Computed values

Crystal; Symmetry; System; Functional; Remark; Result; experiment
rhombohedral AsI₃; No. 148; under 0.5 GPa; r2SCAN; -; hole effective mass (harmonic mean over directions) 1.014 m0; -
cubic Cu₂S; No. 224; -; PBEsol+D3(BJ); -; "hole effective mass (harmonic mean over directions) 0.432 m0; single-crystal elastic constant C11 81.95 GPa; single-crystal elastic constant C12 85.15 GPa; single-crystal elastic constant C44 -5.92 GPa"; Cu2S (γ): hole mass 1.7 m_e (300 K)
CuP2; P21/c; +1.5% shear strain between [010] and [001]; LDA; doubtful; hole effective mass (harmonic mean over directions) 0.359 m0; -
orthorhombic Ca₂TiSnO₆; No. 25; -; optB86b-vdW; doubtful; hole effective mass (harmonic mean over directions) 1.601 m0; -
tetragonal CdSnO₂; No. 99; -; rVV10; -; hole effective mass (harmonic mean over directions) 0.814 m0; -
rhombohedral Sc₃AlN₄; No. 166; -; LAK; -; hole effective mass (harmonic mean over directions) 0.433 m0; -
monoclinic Cd₄TeSeS₂; No. 8; -; PW91; -; hole effective mass (harmonic mean over directions) 0.208 m0; -
trigonal CdGa₂HfO₆; No. 164; -; PBE+D3(BJ); doubtful; hole effective mass (harmonic mean over directions) 2.104 m0; -
rhombohedral GeSn₅N₈; No. 166; -; PBEsol; -; hole effective mass (harmonic mean over directions) 0.790 m0; -
2H-WS₂; No. 194; -; GFN1-xTB (tight binding); -; "hole effective mass (harmonic mean over directions) 0.639 m0; shear modulus (VRH average) 36.85 GPa; isotropic Young's modulus in the Voigt–Reuss–Hill (VRH) scheme 92.59 GPa; single-crystal elastic constant C11 204.7 GPa; single-crystal elastic constant C12 40.01 GPa"; "WS2 (P63/mmc): Young's modulus 302.4 GPa (monolayer); WS2 (single-layer 2H, P63/mmc): hole mass 0.45 m_e (monolayer, doped, 85 K, ARPES)"
monoclinic Mg₇ZnO₈; No. 10; under 4.5 GPa; PBE+D3(BJ); -; hole effective mass (harmonic mean over directions) 2.422 m0; -
SnGeSi2O8; Pm; -; PBE; -; hole effective mass (harmonic mean over directions) 1.415 m0; -
SnO; -; sheet, +4.8% uniaxial strain along a shortest lattice vector; r2SCAN; -; hole effective mass (harmonic mean over directions) 2.071 m0; -
tetragonal ScInN₂; No. 123; +1% strain along the [110] axis, no transverse cell relaxation; LAK; doubtful; hole effective mass (harmonic mean over directions) 0.626 m0; -
orthorhombic SrZnAsI; No. 25; -; PBE+D3(BJ); doubtful; hole effective mass (harmonic mean over directions) 2.523 m0; -
monoclinic ZnHfSi₂O₇; No. 5; -; mBJ; -; hole effective mass (harmonic mean over directions) 2.165 m0; -
W4Se7S; Cm; +1.5% shear strain between [001] and [010]; GFN1-xTB (tight binding); -; hole effective mass (harmonic mean over directions) 1.162 m0; -
monoclinic InGa₅N₆; No. 8; +1% strain applied along the [001] axis; PBEsol; -; "hole effective mass (harmonic mean over directions) 0.397 m0; ΔE vs. the undeformed cell 1.090 meV/atom; σ (uniaxial, tension positive) 3.057 GPa"; -
monoclinic Li₂AgAl₃O₆; No. 12; biaxially strained by -1.6% in the (001) plane; PBE+D3(BJ); doubtful; hole effective mass (harmonic mean over directions) 3.593 m0; -
tetragonal LiLaV₂O₇; No. 119; lattice parameters set to LiLaNb₂O₇ values; r2SCAN; doubtful; hole effective mass (harmonic mean over directions) 1.743 m0; -
orthorhombic YScAl₂N₄; No. 25; -; PW91; -; hole effective mass (harmonic mean over directions) 0.427 m0; -
hexagonal GeHfO₄; No. 186; -; PBE; doubtful; hole effective mass (harmonic mean over directions) 3.031 m0; -
rhombohedral Pb₂SnHfO₆; No. 160; -1.5% strain applied along the [11-20] axis; PBE; doubtful; hole effective mass (harmonic mean over directions) 0.962 m0; -
hexagonal In₂GaAlO₆; No. 187; -; r2SCAN; doubtful; hole effective mass (harmonic mean over directions) 1.876 m0; -
monoclinic ScGa₂AlO₆; No. 8; -; PBE; doubtful; hole effective mass (harmonic mean over directions) 4.767 m0; -
InGaAlP3; Cm; -; r2SCAN; -; hole effective mass (harmonic mean over directions) 0.289 m0; -
cubic Ba₂ZrTiO₆; No. 225; -; PBEsol; doubtful; hole effective mass (harmonic mean over directions) 1.189 m0; -
monoclinic HfTiO₄; No. 12; biaxially strained by -0.8% in the (001) plane; PBEsol; doubtful; hole effective mass (harmonic mean over directions) 1.797 m0; -
hexagonal GaB₅N₆; No. 189; -2.4% biaxial (11-20) strain at constant perpendicular cell length; SCAN; -; hole effective mass (harmonic mean over directions) 0.959 m0; -
Ga4Al2P5As; Cm; -; PBE; -; hole effective mass (harmonic mean over directions) 0.292 m0; -
orthorhombic Si₂GeO₆; No. 21; -; PBEsol; doubtful; hole effective mass (harmonic mean over directions) 2.992 m0; -
beta-Y2Si2O7; C2/m; -; PBEsol; -; hole effective mass (harmonic mean over directions) 2.496 m0; -